Calculated properties

## Sr2TiRuO6 (P4/mcc)
DFT-PBE results
mean density of states in a window of roughly ±0.4 eV centred on EF: 0.384 states/eV per atom
energy relative to the ordered I4/m structure: 6.578 meV/atom

## rhombohedral AlH₃ (#167), uniaxial [0001] strain of +2%, laterally clamped
PET-OMAD-S (machine-learned potential) results
remark: without LO-TO splitting
top zone-centre optical mode: 1918 cm-1

## NiFe (Pm-3m)
DFT-PBE results
mean density of states in a window of roughly ±0.2 eV centred on EF: 1.573 states/eV per atom
spin polarization P close to the Fermi level: -80.68 %
largest single-site spin moment (m_max): 2.791 μ_B
ΔE relative to P4mm: 114.1 meV/atom
expt.: Fe0.5Ni0.5 (alloy, Fm-3m): ordered moment = 2.54 μB (single crystal, for Fe, 300 K, disordered, neutron scattering)

## orthorhombic ordered Ga₀.₇₅In₀.₂₅N (#38)
DFT-PBEsol results
directionally averaged hole effective mass (harmonic mean): 0.267 m₀

## trigonal Pb₄HgSnS₆ (#164)
DFT-PBE results
directionally averaged hole effective mass (harmonic mean): 0.301 m₀

## monoclinic TiWO₅ (#6)
PET-OMat-S (machine-learned potential) results
volume per atom: 13.4 A^3/atom

## monoclinic AlB₃N₄ (#12), +1% biaxial strain parallel to (001), zero out-of-plane strain
PBE0@PBE results
calculated bandgap energy: 4.72 eV

## orthorhombic LiFeNbO₄ (#74), under uniaxial strain of -1.2% in the [100] direction
DFT (LDA) results
unit-cell parameter a: 5.737 angstrom
unit cell dimension b: 6.087 angstrom
c lattice constant: 8.532 angstrom
ρ_calc: 4.898 g cm⁻³
average nearest-neighbor distance: 1.972 angstrom
shortest Li–neighbor distance in the first coordination shell: 1.959 angstrom

## rhombohedral SnPbSSe (#160)
rSCAN results
remark: doubtful: the gap is so narrow that the bands may be inverted
directionally averaged hole effective mass (harmonic mean): 0.120 m₀

## half-Heusler ZrNiSn (F-43m)
DFT-PBEsol results
isotropic Poisson ratio (VRH): 0.253
polycrystalline longitudinal sound velocity: 5.492 km s⁻¹
transverse acoustic velocity vT in polycrystalline form: 3.158 km s⁻¹
elastic-constant Debye temperature TD: 393.9 K
expt.: Poisson's ratio = 0.262 (half-Heusler, polycrystal, RUS), Debye temperature = 398 K (from elastic constants, speeds of sound)

## Ga2NSb (R3m)
DFT-PBE results
mean density of states in a window of roughly ±0.2 eV centred on EF: 0.323 states/eV per atom
Fermi velocity averaged over the Fermi surface: 5.353 10⁵ m/s

## monoclinic Ir₂PtNiSi₄ (#6), under biaxial strain of -1% in the (001) plane
PET-OMat-S (machine-learned potential) results
volume per atom: 14.1 A^3/atom

## tetragonal MnFePd₆ (#123)
DFT-PBEsol results
volume per atom: 14.2 A^3/atom

## monoclinic TaNbCN (#6), under uniaxial strain of -1.5% in the [100] direction
DFT-PBEsol results
volume per atom: 13.2 A^3/atom

## monoclinic In₄BP₅ (#8)
DFT-PBE results
remark: doubtful: the gap is so narrow that the bands may be inverted
me*: 0.30 m₀

## PtNi3 (Pmmm), +2.4% uniaxial strain along [010]
WC results
magnetic moment: 0.58 μB/atom
expt.: unstrained Ni0.75Pt0.25 (alloy): saturation moment per atom = 0.44 μB